compound & symmetry & experimental value & functional & result \\
\hline
MgNi4B & P6/mmm & - & DFT-r2SCAN & magnetic moment 0.0 μ_B/atom \\
KFe3O5 & R32 & - & r2SCAN+U & mass per unit volume 4.52 g/cm³; signed distance to the hull of all other phases (positive above) 15 meV/atom \\
Cs$_2$NaInF$_6$ & Fm-3m & - & DFT-PBE & magnetic moment 0.0 μ_B/atom \\
YbCoGa$_5$ & P4/mmm & - & DFT-r2SCAN & E$_f$ -0.4 eV atom⁻¹ \\
shcherbinaite (V$_2$O$_5$) & - & volume 12.65 Å³/atom (diffraction) & r2SCAN+U & mean atomic volume 13 Å^3/atom \\
Al4O3(BO3)2 & P-3c1 & - & DD-r2SCANH & calculated band gap 10.3 eV \\
NiZr2S4 & Cm & - & DFT-r2SCAN & mass per unit volume 4.53 g/cm³; signed distance to the hull of all other phases (positive above) -18 meV/atom; crystal binding energy relative to isolated atoms 5.55 eV atom⁻¹ \\
BaCdPb & P-6m2 & - & DFT-r2SCAN & rigidity modulus 20 GPa; Young's modulus 49.1 GPa \\
Nb$_4$O$_3$ & Pm-3m & - & DFT-PBE & rigidity modulus 65 GPa; Young's modulus 179 GPa \\
TaHS2 & Cm & - & r2SCAN+D3 & energy cost of exfoliation per unit area (ΔE$_{exf}$) 31.4 meV/Å² \\
KScSe$_2$ & R-3m & - & r2SCAN+rVV10 & magnetic moment 0.0 μ_B/atom \\
NaMn$_2$AsTe & P2/m & - & r2SCAN+rVV10 & maximum on-site magnetic moment 4.17 μB; μ$_{0M}$ 0.00 T; E(lowest non-FM order) − E(FM) -290 meV per magnetic atom \\
MnIr5Zn3Sn & R3m & - & DFT-r2SCAN & magnetic moment 0.4 μ_B/atom \\
MnPdAs & Pnma & - & DFT-r2SCAN & magnetic moment 1.3 μ_B/atom \\
TiV$_2$B$_4$C & P6$_3$/mmc & - & DFT-r2SCAN & incompressibility 278 GPa \\
Ti$_3$N$_3$IBr$_2$ & Pmmn & - & r2SCAN+rVV10 & magnetic moment 0.0 μ_B/atom \\